Calculated properties

When InSb (F-43m) is measured, the band gap is 0.17 eV (zinc blende, 300 K, infrared absorption). With HSE06 hybrid DFT, we obtain for InSb (indium antimonide) a computed electronic band gap of 0.2 eV. Calculations on In10Sb3PAs6 [P1] with PET-MAD-S 1.6 (machine-learned potential) yield a mean atomic volume of 30 Å³/atom. With DFT (PBEsol), we obtain for sulfur on the chlorine site in Ca$_2$AsCl [P3m1] (substitution level 1/9) a substitution energy of 1.5 eV. Calculations on a tetragonal lanthanum oxychloride(101) slab (slab thickness = 14.2 Å) with DFT (PBE) yield an ionization potential of 6.5 eV. With SevenNet-l3i5 (machine-learned potential), we obtain for HfTi$_2$VO$_8$ [P-1] a mean atomic volume of 11 Å³/atom. With PET-OMat-S (machine-learned potential), we obtain for TaPb2SiGe4 [P-42m] (remark: doubtful: the cell and its end members may not have kept one structure) a ΔE$_{mix}$ vs. P-43m Pb$_3$SiGe$_4$ and P-43m Ta$_3$SiGe$_4$ of -9.419 meV atom⁻¹. With DFT (PBEsol), we obtain for ordered Al$_{0.5}$In$_{0.5}$N [P-4m2] a frequency of the highest optical mode at Γ in the computed cell of 648.1 1/cm and a ΔE$_{mix}$ vs. F-43m AlN and F-43m InN of 52.99 meV atom⁻¹. Calculations on an ordered Ge$_{0.25}$Si$_{0.75}$(001) slab [P2/m] (20.3 Å thick hydrogen-passivated film) with HSE06@PBE yield a computed electronic band gap of 1.2 eV. Calculations on the (100) surface of RuB2 [Pmmn] (7.1 Å film) with rVV10 yield a mean density of states in a window of roughly ±0.2 eV centred on E$_F$ of 0.311 states/eV per atom. With DFT (PBE), we obtain for a freestanding sheet of CuAlSe$_2$ (copper aluminum diselenide) [Amm2] (1-layer-thick film) (remark: doubtful: it includes the strain energy of another functional's geometry) a ΔH$_f$ of -0.3 eV/atom. Calculations on an ordered Sn$_{0.25}$Ge$_{0.75}$(10-10) slab [P-3m1] (10.8 Å thick hydrogen-passivated film) with DFT (PBEsol) yield an electron affinity of 4.0 eV. Calculations on the (001) surface of Al2Si2O7 [C2/c] (13.2 Å film) with optB88-vdW yield an ionization potential of 7.1 eV. Experiment gives Ga (Cmce) a mean surface energy of 0.77 J/m² (293 K). With MS2, we obtain for the (010) face of Ga (gallium) [Cmce] (slab thickness = 3.9 Å) (remark: doubtful: it includes the strain energy of another functional's geometry) a surface formation energy of 0.7 J/m2. Calculations on an ordered Ga$_{0.2}$Al$_{0.8}$P(11-20) slab [R3m] (slab thickness = 5.8 Å) with SCAN yield an ionization potential of 5.8 eV. Calculations on magnesium on the zinc site in ZnSiO$_3$ (zinc metasilicate) [Ibam] (substitution level 1/8) with DFT (PBEsol) yield a computed largest eigenvalue gap in the neighborhood of the Fermi level of 3.555 eV and a computed occupied-unoccupied gap of 3.555 eV. Calculations on a NiAs-type molybdenum mononitride(10-10) slab (slab thickness = 10.0 Å) with PET-MAD-S 1.6 (machine-learned potential) yield a surface formation energy of 1.6 J/m2. With DFT (PBE), we obtain for a freestanding sheet of In$_2$GaSb$_3$Te$_9$ (remark: doubtful) an electron affinity of 4.9 eV. Calculations on a Ba$_2$CaMoO$_6$(110) slab [Fm-3m] (slab thickness = 12.0 Å) with vdW-DF yield an ionization potential of 4.8 eV. Calculations on Si$_5$C$_3$Ge$_2$ [Cm] with DFT (PBEsol) yield an a of 11.96 Å, a lattice constant b of 3.165 Å, a lattice constant c of 8.650 Å and an angle β between the conventional lattice vectors a and c of 122.5 degrees. With DFT (PBE), we obtain for the (001) face of Co (cobalt) [Fm-3m] (slab thickness = 19.4 Å) a mean nearest-neighbor separation of 2.467 Å, a film thickness (nucleus to nucleus) of 17.50 Å and a closest atom–atom distance of 2.437 Å. With DFT (PBE), we obtain for a (11-20)-oriented slab of MgLu (approximately 10 Å thick, with Y on the outermost Lu sites) a mean density of states in a window of roughly ±0.2 eV centred on E$_F$ of 1.454 states/eV per atom. Calculations on Si$_2$GeC [Cm] with r2SCAN meta-GGA (remark: doubtful: it includes the strain energy of another functional's geometry) yield a ΔH$_f$ of 0.3 eV/atom. With DFT-LDA, we obtain for a neutral Zn vacancy in ZnO [P3m1] (36-atom cell) an average outward displacement of the defect's nearest neighbors of 0.197 Å and a largest atomic shift in the host crystal of 0.308 Å. Calculations on a silicon substitutional (site 1 of 2) in graphite (carbon) [P6$_3$/mmc] (substitution level 1/36) with rev-vdW-DF2 (remark: doubtful: it includes the strain energy of another functional's geometry) yield a substitution energy of 4.0 eV. Calculations on a (110)-oriented slab of PbBi (slab thickness ca. 12 Å, Miller indices {100} referred to the underlying cubic lattice) with DFT (PBEsol) yield a computed electronic band gap of 0.0 eV. Calculations on a (100)-oriented slab of GeSiN$_2$O (thickness t ≈ 10 Å (ordered-cell indices), Sb substitution at the outermost N sites) with PBE0@PBE yield a computed lowest direct band-gap energy E$_{dir}$ of 2.730 eV. Calculations on B$_6$N$_3$AsP$_2$ [P31m] with GFN1-xTB (tight binding) yield a direction-averaged hole mass m$_h$ (harmonic mean) of 0.343 m0, an isotropic shear modulus μ (Hill approximation) of 157.3 GPa, a VRH-averaged elastic modulus E of 378.0 GPa, a frequency of the highest optical mode at Γ in the computed cell of 956.4 1/cm and a ΔE$_{mix}$ vs. P3m1 B$_2$NP and P3m1 B$_2$NAs of 15.74 meV atom⁻¹. Calculations on tin on the aluminum site (site 2 of 4) in ordered AlAs$_{0.875}$Sb$_{0.125}$ [C2] (substitution level 1/16) with PET-OMat-S (machine-learned potential) yield a substitution energy of 1.1 eV. With MACE-MPA-0 (machine-learned potential), we obtain for Sc$_2$AlN$_3$ [Immm] a mean atomic volume of 11 Å³/atom. Calculations on ordered SnS$_{1.5}$Se$_{0.5}$ [Pmc2$_1$] with PBE+D3 (remark: doubtful: it includes the strain energy of another functional's geometry) yield a ΔH$_f$ of -0.5 eV/atom. Calculations on Al$_2$NP [R3m] with r2SCAN0 yield a computed largest eigenvalue gap in the neighborhood of the Fermi level of 1.239 eV and a computed occupied-unoccupied gap of 1.239 eV. With DFT (PBEsol), we obtain for the (001) face of lautite (CuAsS) (slab thickness = 5.5 Å) a mean density of states in a window of roughly ±0.2 eV centred on E$_F$ of 0.316 states/eV per atom.